{"compound": "InAlTe3", "space_group": "Cc", "method": "r²SCAN", "formation energy [eV/atom]": -0.51}
{"compound": "SbO5As", "space_group": "No. 19", "method": "r²SCAN", "volume [Å³/atom]": 14.2, "expt.": "volume = 14.04 Å³/atom (diffraction)"}
{"compound": "ErCu2In", "space_group": "Fm-3m", "system": "(110) surface", "method": "r²SCAN", "work function [eV]": 3.72}
{"compound": "Ta5GaSn2", "space_group": "I4/mcm", "method": "r²SCAN", "calculated band gap [eV]": 0.00}
{"compound": "Gd3FeO6", "space_group": "Cmc21", "method": "r²SCAN+U", "density [g/cm³]": 7.45, "energy above competing phases [meV/atom]": 9}
{"compound": "ordered Mg0.5Hg0.5S", "space_group": "No. 115", "method": "r²SCAN+rVV10", "volume [Å³/atom]": 23.9}
{"compound": "Al6Sr4O12Se", "space_group": "No. 217", "method": "r²SCAN+rVV10", "volume [Å³/atom]": 17.5}
{"compound": "In2TeSe", "space_group": "P-6m2", "system": "(11-24) surface", "method": "r²SCAN", "surface energy [J/m2]": 0.47}